Computed values

PET-OMat-S (machine-learned potential) predicts that NaGaP<sub>2</sub>S<sub>7</sub> in #5 has a volume of 25 Å³/atom. PBE+U predicts that CoWO₃F in P2₁/c has a volume of 12 Å³/atom. PBE+U gives BaCr<sub>2</sub>O<sub>4</sub> in #31 a unit-cell edge length a of 12.37 Å, a lattice parameter b of 5.263 Å and a c-axis length of 6.045 Å. Experiment gives unstrained TiO2 (anatase, I41/amd) an electron mass of 1 m_e (smallest effective mass, slightly oxygen-deficient). RPBE predicts that TiO<sub>2</sub> in #227 ((110) plane strained biaxially by -2.25%) has a conduction-band effective mass of 0.98 m0. PBEsol predicts that Cd<sub>2</sub>SeS in #115 ((001) plane strained biaxially by +0.75%) has a softest optical mode frequency at q = 0 (negative if unstable) of 47.74 cm⁻¹. TPSS gives ZrSnH<sub>2</sub> in #25 a D(E) averaged from about 0.4 eV below to about 0.4 eV above E<sub>F</sub> of 0.346 states/eV per atom. PET-MAD-S 1.6+D3(BJ) (machine-learned potential) predicts that GaAlAs2 in P3m1 has a G<sub>VRH</sub> of 40.24 GPa, a modulus of elasticity (Hill average) of 101.3 GPa, a C<sub>11</sub> of 129.3 GPa, a C<sub>12</sub> of 47.12 GPa, a C<sub>13</sub> of 31.17 GPa and a C<sub>33</sub> of 151.1 GPa. PBE predicts that an atomically thin sheet of SnPtS<sub>3</sub>Se (ε<sub>xx</sub> = +6%, other strain components zero, x ∥ shortest lattice vector) (remark: doubtful) has a valence band maximum below the vacuum level of 6.2 eV. Measurements on Ca (phase not stated) find a band gap of 0 eV (metallic, no gap). LDA (VWN) predicts that Ca in #229 has a calculated electronic band gap of 0.0 eV. LDA predicts that ZrTiO<sub>4</sub> in #65 ((100) plane strained biaxially by -0.8%) has a volume of 11 Å³/atom. PET-OMat-S (machine-learned potential) predicts that Co3Pt3Ni2 in Pmm2 has an incompressibility of 168 GPa. PBEsol predicts that Ba3SrCo4O12 in Pm (spins ferromagnetic) has a unit-cell edge length a of 4.730 Å, a lattice parameter b of 5.551 Å, a c-axis length of 9.564 Å, a ρ<sub>calc</sub> of 6.133 g cm⁻³, an average nearest-neighbor distance of 2.029 Å and a lattice angle β of the conventional cell of 91.28 degrees. Experiment gives MgZn2O3 (alloy, P63mc) a band gap of 3.99 eV (film, optical transmission). HSE06@PBE predicts that MgZn2O3 in P-3m1 (+1.5% biaxial strain in the (0001) plane) has a calculated electronic band gap of 3.7 eV. PBEsol+U gives Li<sub>2</sub>MnO<sub>2</sub> in #164 a softest optical mode frequency at q = 0 (negative if unstable) of 218.0 cm⁻¹. PBEsol predicts that an atomically thin sheet of MnI<sub>2</sub> (in the unit cell of MgI<sub>2</sub>) (remark: without LO-TO splitting) has a maximum zone-center phonon frequency (no LO-TO splitting) of 184 cm⁻¹. Measurements on NiAl (Pm-3m) find a bulk modulus of 158 GPa. PBE predicts that NiAl in R-3m (started as CuPt type) has an incompressibility of 143 GPa.